Within PBE, indium phosphide (space group #186) (10 GPa) is found to have a mean atomic volume of 23.3 Å^3/atom. As measured, InP (F-43m) at ambient pressure has a volume of 25.03 Å³/atom (diffraction). Within PBEsol, intermetallic LuNi5 (space group #191) is found to have a unit-cell edge length a of 4.760 Å, a lattice parameter c of 3.898 Å, a density ρ of 10.17 g/cm^3, a mean nearest-neighbour distance of 2.443 Å, a minimum distance from Ni to its nearest neighbors of 2.380 Å and a maximum first-shell bond length around nickel of 2.385 Å. In the lab, LuNi5 (P6/mmm) shows a = 4.834, c = 3.969 Å (diffraction). rock salt tin monophosphide (space group #225) was studied in PET-OMat-S (machine-learned potential), where its mean atomic volume equals 21.9 Å^3/atom. MnNi2Co (space group P3m1) was studied in PBEsol, where its mean Fermi velocity ⟨v_F⟩ equals 2.413 10⁵ m/s, its spin polarization near the Fermi level equals -12.81 % and its largest atomic spin magnetic moment equals 1.059 μB. CoAgAl (space group I4mm) was studied in RPBE (remark: doubtful), where its DOS within ~0.2 eV of E_F equals 0.487 states/eV per atom. Within rSCAN, As4 Ba2 Fe2 O1 Ti2 (space group #139) (remark: doubtful) is found to have a DOS within ~0.4 eV of E_F of 0.613 states/eV per atom. Within PBE, NaLi2F3 (space group I4/mmm) (-2% uniaxial strain along [001]) is found to have a mean transverse strain ε_trans of 0.548 %. Within PBE, HfZrTaO6 (space group P-3m1) (P-3m1 order with 0% unlike pairs) is found to have a mean atomic volume of 10.8 Å^3/atom. the lead aluminum titanium oxide PbAl2TiO6 (space group #123) (2.5 GPa) was studied in PBE, where its calculated VBM–CBM gap equals 0.53 eV. Within r2SCAN, the titanium tantalum nitride TiTaN2 (space group #166) is found to have a DOS within ~0.2 eV of E_F of 0.412 states/eV per atom and a mean Fermi velocity ⟨v_F⟩ of 8.186 10⁵ m/s. Within PBEsol, Ge3 N8 Si3 (space group #174) (uniaxial strain ∥ [0001]: +0.5%) is found to have an E_strained − E_unstrained of 0.390 meV per atom and a uniaxial stress (+ tensile, − compressive) of 2.110 GPa. the tin copper oxide SnCuO2 (space group #99) was studied in PBE, where its calculated VBM–CBM gap equals 0.00 eV. Within rigid-ion Morse (force field), the strontium aluminum titanium oxide SrAl2TiO6 (space group #123) is found to have a lowest zone-center optical phonon frequency (negative if imaginary) of -244.4 1/cm. Within PBE, the zirconium gallium aluminum carbide Zr4GaAlC2 (space group #187) is found to have a DOS within ~0.2 eV of E_F of 0.341 states/eV per atom. Within MACE-MPA-0 (machine-learned potential), intermetallic RuCo (space group #12) (uniaxial strain ∥ [010]: +2.25%) is found to have an E_strained − E_unstrained of 5.725 meV per atom and a uniaxial stress (+ tensile, − compressive) of 6.415 GPa. Within PET-MAD-S 1.6 (machine-learned potential), intermetallic Re2Ag (space group #65) (remark: doubtful: it relaxed to a cell whose proportions differ from the given one's by over 8%) is found to have a mean atomic volume of 15.5 Å^3/atom. Within r2SCAN+SOC, galena (lead sulfide) (space group #225) is found to have a mean atomic volume of 26.3 Å^3/atom. In the lab, PbS (Fm-3m) shows a volume of 25.91 Å³/atom (150 K, diffraction). Within PBE, Sb1 Sc1 Se1 Te2 (space group #44) is found to have a DOS within ~0.2 eV of E_F of 0.692 states/eV per atom. Within LDA, NiAs-type AuSn (remark: doubtful: it includes the strain energy of another functional's geometry) is found to have a ΔH_f of -0.08 eV/atom. Experiment gives it a formation enthalpy of -30.5 kJ/mol (hexagonal, 298 K). intermetallic Cu2NiAl (space group #225) was studied in r2SCAN+rVV10, where its ΔH_f equals -0.21 eV/atom. příbramite (copper antimony diselenide) (space group #62) (under biaxial strain of -1.5% in the (001) plane) was studied in r2SCAN, where its mean atomic volume equals 23.6 Å^3/atom. Within PBEsol, the lanthanum titanium aluminum oxide La3TiAl2O9 (space group #65) (under biaxial strain of +0.8% in the (001) plane) is found to have a net magnetization of 0.06 μB per atom. Within LDA, HfNbSi2C4 (space group P3m1) (+0.75% uniaxial strain along [0001]) is found to have a DOS within ~0.4 eV of E_F of 0.267 states/eV per atom. Within PET-OMat-S (machine-learned potential), the indium aluminum oxide In3AlO6 (space group #146) (under biaxial strain of +1.6% in the (0001) plane) is found to have a mean atomic volume of 12.2 Å^3/atom.